Calculated properties

When TiPd2O6 in P-31m is calculated with AM05+U, the m_e* is 0.71 mₑ.
When monoclinic ordered Hf₀.₅Zr₀.₅S₂ in P2/m is calculated with r2SCAN+D3(BJ), the enthalpy of formation is -1.88 eV atom⁻¹.
When BaBi in C2/m is calculated with DFT (PBEsol), the bulk modulus B is 28 GPa.
We ran DFT (PBEsol) on Ga7P3As4 in R3m and found that its enthalpy of formation is -0.35 eV atom⁻¹.
We ran r2SCAN+SOC on hexagonal Co₄PtNi in P6/mmm (at 12 GPa) and found that its N(E) within ~0.2 eV of E_F is 0.777 states/eV per atom, its highest spin magnetic moment among all atomic sites is 1.985 μB and its highest atom-resolved orbital moment m_L in absolute value is 0.079 μB.
When monoclinic AuPS₂ in Cm is calculated with DFT-LDA, the volume is 20.2 Å³ per atom.
When trigonal silver aluminum disulfide in P3m1 (-0.75% biaxial strain in the (11-20) plane) is calculated with DFT (PBEsol), the ε_s is 18.3.
We ran SevenNet-0 (machine-learned potential) on hexagonal SrPt₃Ag₂ in P6/mmm and found that its enthalpy of formation is -0.42 eV atom⁻¹.
When rhombohedral ordered In₀.₆Al₀.₄P₀.₆As₀.₄ in R3m (at 1.5 GPa) is calculated with HSE06 hybrid DFT, the theoretical VBM–CBM gap is 1.55 eV.
When SrPb5Te6 in C2/m (at 1.5 GPa) is calculated with rVV10, the theoretical VBM–CBM gap is 1.00 eV.
When MoZn2Ga in P4/mmm is calculated with PET-OMat-S (machine-learned potential), the volume is 14.7 Å³ per atom.
When orthorhombic LaGeN₂F in Cmcm is calculated with DFT (PBEsol), the average high-frequency dielectric constant is 5.630 and the static refractive index n(0) averaged over directions is 2.373.
When rhombohedral SrMgSSe in R3m is calculated with r2SCAN meta-GGA, the theoretical VBM–CBM gap is 2.96 eV.
We ran rVV10 on triclinic ZrAuCl₆ in P1̄ and found that its volume is 25.3 Å³ per atom.
We ran HSE06 hybrid DFT on delafossite silver indium oxide in R3̄m (+2.4% uniaxial strain along [1-100]) and found that its mean ε_trans is -0.569 %.
When ThSi2-type YSi2 in I41/amd is calculated with r2SCAN+SOC, the volume is 19.2 Å³ per atom. When YSi2 (P6/mmm) is measured, the volume is 17.71 Å³/atom (diffraction).
We ran DFT (PBEsol) on tetragonal Li₃Hg₂In₃Te₈ in P4̄ and found that its volume is 32.9 Å³ per atom.
When tetragonal AuAg₃ in I4/mmm (-3% biaxial strain in the (001) plane) is calculated with r2SCAN meta-GGA, the N(E) within ~0.2 eV of E_F is 0.246 states/eV per atom, the Fermi velocity averaged over the Fermi surface is 13.62 10⁵ m/s, the elastic strain energy is 10.72 meV/atom and the ⟨σ_∥⟩ (tension positive) is -3.528 GPa.
When monoclinic ordered Ca₀.₂Ba₀.₈Se₀.₆S₀.₄ in Cm is calculated with r2SCAN meta-GGA, the mass density is 4.442 g/cc, the average nearest-neighbour interatomic distance is 3.066 Å, the lattice parameter a is 14.32 Å, the cell parameter along the b axis is 6.490 Å, the c is 10.12 Å and the lattice parameter β (conventional cell) is 134.9 °.
We ran r2SCAN meta-GGA on rhombohedral Rb₂KAu₃Bi₂ in R3̄m (at 2 GPa) and found that its volume is 31.0 Å³ per atom.
When trigonal Rb₂PdF₆ in P3̄m1 is calculated with r2SCAN+D3(BJ) (remark: doubtful), the directionally averaged hole effective mass (harmonic mean) is 7.086 mₑ.
When orthorhombic FeNiCo₂Ge₈ in Immm is calculated with r2SCAN+rVV10, the enthalpy of formation is 0.08 eV atom⁻¹.
We ran DFT (PBEsol) on AlPd2Ga in Cmcm and found that its intrinsic resistivity at 300 K is 15.8 micro-ohm cm.
We ran r2SCAN meta-GGA on tetragonal Sc₂ZnGeN₄ in I4̄ (+2.4% biaxial strain in the (110) plane, other dimensions held) and found that its ε_s is 12.5.